compound, symmetry, system, method, remark, calculated band gap [eV], lab value
SrZn2Sb2, P-3m1, +3% uniaxial strain along [11-20], DFT (r2SCAN), -, 0.00, "unstrained SrZn2Sb2 (P-3m1): band gap = 0.27 eV (polycrystal, thermal gap from the Seebeck maximum)"
δ-tungsten carbide, -, on the lattice of WN, PBE+SOC, -, 0.00, "unstrained WC (P-6m2): band gap = 0 eV (a metal, no gap)"
kesterite copper nickel tin sulfide, -, -2.25% biaxial strain in the (001) plane, DFT (PBEsol), -, 0.00, "Cu2NiSnS4 (phase not stated): optical gap = 1.35 eV (direct, Cu-rich and Ni-poor film, Tauc plot)"
GaB5N6, P-62m, -1.6% biaxial strain in the (11-20) plane, HSE06@PBE, -, 5.20, -
RhNi, R-3m, on the lattice of CoNi, DFT (r2SCAN), -, 0.00, -
magnesium phosphide, Pn-3m, +1.5% biaxial strain in the (111) plane, GW (G0W0@PBE), -, 1.54, unstrained Mg3P2 (Ia-3): band gap = 1.6 eV (approximate value)
Mg3Cd2O5, Immm, +3% biaxial strain in the (001) plane, PBE0+D3(BJ), "doubtful: the step to a band edge, which was taken from another method's bands, may not hold here", 3.51, -
ZrTiSi2, Pmn21, -1% biaxial strain in the (010) plane, optB88-vdW, -, 0.00, -
TiZrO4, Cmmm, -, hybrid DFT (HSE06), -, 3.59, "TiZrO4 (alloy, Pbcn): band gap = 3.65 eV (diffuse reflectance at room temperature)"
GeSi2O6, C222, -2.25% biaxial strain in the (001) plane, DFT (PBE), -, 4.65, -
Ti2NbVN4, Pmmm, -3% biaxial strain in the (001) plane, MS2, -, 0.00, -
NaZn2BO3F2, C2, at 5 GPa, HSE06@PBE, -, 5.32, -
α-molybdenum diboride, -, -1% biaxial strain in the (0001) plane, DFT (PBEsol), -, 0.00, "unstrained MoB2 (hexagonal, P6/mmm): band gap = 0 eV (metallic, no gap)"
4H-silicon carbide, -, "+1% biaxial strain in the (0001) plane, other dimensions held", HSE06@PBE, -, 3.19, "unstrained SiC (4H, P63mc): band gap = 3.2 eV (indirect)"
MoTa2NbC4, Pmm2, at 5 GPa, r2SCAN+rVV10, -, 0.00, -
HfSnGe4Si2O16, Cm, -, revPBE, -, 2.03, -
HfZrSi2O8, I-4m2, -, HSE06@PBE, -, 6.83, -
rock-salt tin telluride, Fm-3m, -1% biaxial strain in the (001) plane, LAK, -, 0.30, unstrained SnTe (Fm-3m): band gap = 0.3 eV (0 K)
Sc2AlN3, P-3m1, +1.6% uniaxial strain along [0001], DFT (PBE), -, 0.51, -
Sn4Se5Te3, Cm, on the lattice of W4Se5Te3, PBE+D3(BJ), -, 0.00, -
Ge5SiN8, R-3m, -2.4% biaxial strain in the (0001) plane, PBEsol+D3, -, 2.14, -
GeSnC2, R3m, -, DFT (r2SCAN), doubtful: so small a gap may close between the k-points, 0.03, -
Zr2GeSiO8, I-4, -, HSE06@PBE, -, 6.20, -
SnSiO4, I41/a, -, revTPSS, -, 2.18, -
BaAgAs, P63/mmc, -1.5% biaxial strain in the (10-10) plane, DFT (PBEsol), -, 0.00, -
K2SnCl6, Fm-3m, -, GW (G0W0@PBE), -, 4.68, -
LaYSc2O6, I-42m, +0.5% biaxial strain in the (110) plane, DFT-LDA, -, 3.14, -
osmium monosilicide, P213, on the lattice of FeSi, GW (G0W0@PBE), "doubtful: the step to a band edge, which was taken from another method's bands, may not hold here", 0.41, "unstrained OsSi (cubic FeSi type, P213): band gap = 0.34 eV (300 K)"
Zn3S2Se, C222, +1.2% uniaxial strain along [010], DFT (PBE), -, 0.99, -
Ba2ZrSnO6, P4/mmm, -, HSE06@PBE, -, 5.07, "BaZr0.5Sn0.5O3 (alloy, Pm-3m): band gap = 4.2 eV (UV-vis diffuse reflectance at room temperature)"
HfNbC2, R-3m, -, BLYP, -, 0.00, -
Pd6GeSi2, P-6, +3% biaxial strain in the (0001) plane, DFT (PBEsol), -, 0.00, -